Calculated properties

We ran revPBE on HgZn$_2$S$_3$ [I$\bar{4}$m2] and found that its theoretical minimum direct band gap is 1.135 eV.
We ran DFT-LDA on LiI [Pm-3m] and found that its theoretical minimum direct band gap is 2.012 eV. As measured, LiI (rock salt, Fm-3m) has a band gap of 6.1 eV (mostly low-temperature values).
We ran RPBE on silicon (Si) and found that its theoretical minimum direct band gap is 2.556 eV. As measured, it has a smallest direct gap of 3.37 eV (0 K, at Gamma point).
When wurtzite zinc telluride is calculated with DFT (PBEsol), the theoretical minimum direct band gap is 1.265 eV. As measured, ZnTe (P63mc) has a band gap of 2.3 eV (nanostructure, micro-photoluminescence of single nanowires at room temperature).
When aluminum arsenide (AlAs) ([001] axis strained uniaxially by +0.8%) is calculated with PBE+D3, the theoretical minimum direct band gap is 1.856 eV. As measured, unstrained AlAs (F-43m) has a smallest direct gap of 3.13 eV (Γ point).
When 2H-tin disulfide (biaxially strained by +0.75% in the (0001) plane) is calculated with HSE06@PBE, the theoretical minimum direct band gap is 2.353 eV. In experiments on unstrained SnS2 (P-3m1), the smallest direct gap is 2.88 eV (optical measurement).
We ran GW (G₀W₀@PBE) on rock-salt strontium sulfide ((001) in-plane biaxial strain of +1.5%, no out-of-plane cell relaxation) and found that its theoretical minimum direct band gap is 4.462 eV. In the lab, unstrained SrS (NaCl type, Fm-3m) shows a smallest direct gap of 4.83 eV (single crystal, 2 K, direct gap at X point).
We ran HSE06 hybrid DFT on InAlP2 [P-4m2] (-1.6% uniaxial strain along [110]) and found that its theoretical minimum direct band gap is 2.499 eV. Experiment gives Al0.5In0.5P (alloy, F-43m) a smallest direct gap of 2.61 eV (film, 6e+17 carriers per cm³, p-type cladding layer in laser structure, photoreflectance).
We ran PBEsol0 on lithium fluoride (LiF) ((111) in-plane biaxial strain of +2%, no out-of-plane cell relaxation) and found that its theoretical minimum direct band gap is 11.66 eV. As measured, unstrained LiF (Fm-3m) has a band gap of 13.7 eV (single crystal, optical absorption).
When γ-potassium nitrate (under an applied pressure of 8 GPa) is calculated with DFT (PBEsol), the theoretical minimum direct band gap is 2.934 eV.
When BeCdSSe [P3m1] (-3.6% biaxial strain in the (0001) plane) is calculated with HSE06@PBE, the theoretical minimum direct band gap is 1.412 eV.
We ran rSCAN on wurtzite BAs [P63mc] and found that its theoretical minimum direct band gap is 2.437 eV. Experiment gives BAs (zinc blende, F-43m) a smallest direct gap of 4.12 eV (300 K, spectroscopic ellipsometry).
When CaMg2As2 [P-3m1] is calculated with DFT-LDA, the theoretical minimum direct band gap is 1.624 eV.
When AlBN$_2$ [R3m] (biaxially strained by -0.8% in the (0001) plane) is calculated with HSE06@PBE, the theoretical minimum direct band gap is 5.329 eV.
When antifluorite rubidium selenide [Fm$\bar{3}$m] (under an applied pressure of 0.5 GPa) is calculated with HSE06 hybrid DFT, the theoretical minimum direct band gap is 3.234 eV.
When SrBi$_2$O$_6$ [P$\bar{3}$1m] is calculated with GW (G₀W₀@PBEsol), the theoretical minimum direct band gap is 2.775 eV.
We ran GW (G₀W₀@PBE) on rock-salt SrSe [Fm-3m] and found that its theoretical minimum direct band gap is 4.172 eV. In the lab, SrSe (Fm-3m) shows a smallest direct gap of 4.47 eV (NaCl structure, 2 K, at X).
We ran GW (G₀W₀@PBEsol) on ordered AlAs$_{0.5}$Sb$_{0.5}$ [P$\bar{4}$m2] (under an applied pressure of 3 GPa) and found that its theoretical minimum direct band gap is 1.250 eV.
We ran HSE06@PBE on InAl$_2$As$_3$ [P3m1] and found that its theoretical minimum direct band gap is 1.579 eV.
We ran GW (G₀W₀@PBE) on calcium metatantalate (CaTa$_2$O$_6$) [P$\bar{3}$1m] and found that its theoretical minimum direct band gap is 5.971 eV.
We ran HSE06@PBE on Zr$_2$N$_2$S [P$\bar{3}$m1] ((0001) in-plane biaxial strain of +3%, no out-of-plane cell relaxation) and found that its theoretical minimum direct band gap is 2.612 eV.
When rock-salt BaSe [Fm-3m] (at 1.5 GPa) is calculated with HSE06@PBE, the theoretical minimum direct band gap is 2.852 eV. When BaSe (NaCl structure, Fm-3m) at ambient pressure is measured, the smallest direct gap is 3.66 eV (2 K, at X).
When TiMoN$_2$ [Imm2] ((001) in-plane biaxial strain of -2.4%, no out-of-plane cell relaxation) is calculated with r²SCAN+rVV10 (remark: doubtful: the gap is so narrow that the bands may be crossed or inverted), the theoretical minimum direct band gap is 0.149 eV.
When BeTe [F-43m] (-0.5% uniaxial strain along [111]) is calculated with HSE06 hybrid DFT, the theoretical minimum direct band gap is 4.423 eV. Measurements on unstrained BeTe (F-43m) find a smallest direct gap of 4.2 eV.